* Mg2 Ru1 Zn6 (C2/m): r²SCAN (remark: elastically unstable) second-order elastic constant C11 137 GPa, second-order elastic constant C12 53.2 GPa, second-order elastic constant C13 59.0 GPa, second-order elastic constant C22 132 GPa, second-order elastic constant C23 50.4 GPa, second-order elastic constant C33 158 GPa
* Br5 K2 Mn1 Na1 (Cmc2₁): r2SCAN+U+rVV10 electron effective mass m* 2.30 m0
* Cr2 Li5 N5 (P1̄): r²SCAN average partial charge on lithium by Bader partitioning 0.88 e, average partial charge on chromium by Bader partitioning 1.68 e, average partial charge on nitrogen by Bader partitioning -1.55 e
* Np1 O8 Pr2 Rh1 (P1̄): r²SCAN net non-4f magnetic moment 0.00 μB per formula unit
* Ca2 Ir1 (C2/m): r²SCAN unscreened free-carrier plasma energy ħω_p 2.64 eV, lowest principal unscreened plasma frequency 1.97 eV, lowest-energy plasmon 9.63 eV, solar energy absorption of an opaque layer 51 %, luminous transmittance T_lum for a 10 nm thin film 37 %, width of the photon-energy range with hyperbolic dispersion 0.00 eV
* Ge1 Li2 S4 Sr1 (I4̄2m): HSE06 computed min. direct gap 3.24 eV, computed Eg^SOC 3.24 eV [expt.: band gap 3.75 eV (powder, optical absorption edge), optical gap 3.75 eV (at an unstated temperature, from the absorption edge)]
* C₆H₂CdN₂O₄ (P2₁/c): r2SCAN+rVV10 mean Bader atomic volume of cadmium 15.4 Å^3, mean Bader atomic volume of carbon 7.4 Å^3, mean Bader atomic volume of oxygen 16.0 Å^3, mean Bader atomic volume of nitrogen 13.8 Å^3, mean Bader atomic volume of hydrogen 5.4 Å^3
* Al3 Ni1 Pt2 Zr3 (P6̄2m): r²SCAN total DOS at the Fermi energy calculated with SOC 0.25 per eV per atom, SOC-corrected cohesive energy 5.70 eV atom⁻¹
* F3 O3 Rb3 Te1 (R3): r²SCAN V/N 19.1 Å3/atom
* I4 K1 Nb1 O1 (C2): r2SCAN+rVV10 conduction-band mass along the layers 1.1 m0, n-type DOS effective mass 2.3 m0, conduction-band effective DOS at 300 K 8.7e+19 per cm³, CB1–CB2 separation 0.95 eV, hole eff. mass 1.0 m0, in-plane mh* 0.74 m0
* Pd1 Pt1 Sr2 (P2₁/m): r²SCAN perceptual lightness L* 70, CIELAB a* 4, CIELAB yellow-blue coordinate b* -2, colour coordinate C* (CIELAB) 5
* La2CuZnAl6 (P4mm): r²SCAN shear modulus 55.0 GPa, tensile modulus 135 GPa, Poisson's ratio ν 0.23, ρ 4.74 g/cc, bulk modulus 82.3 GPa, universal elastic anisotropy index 0.51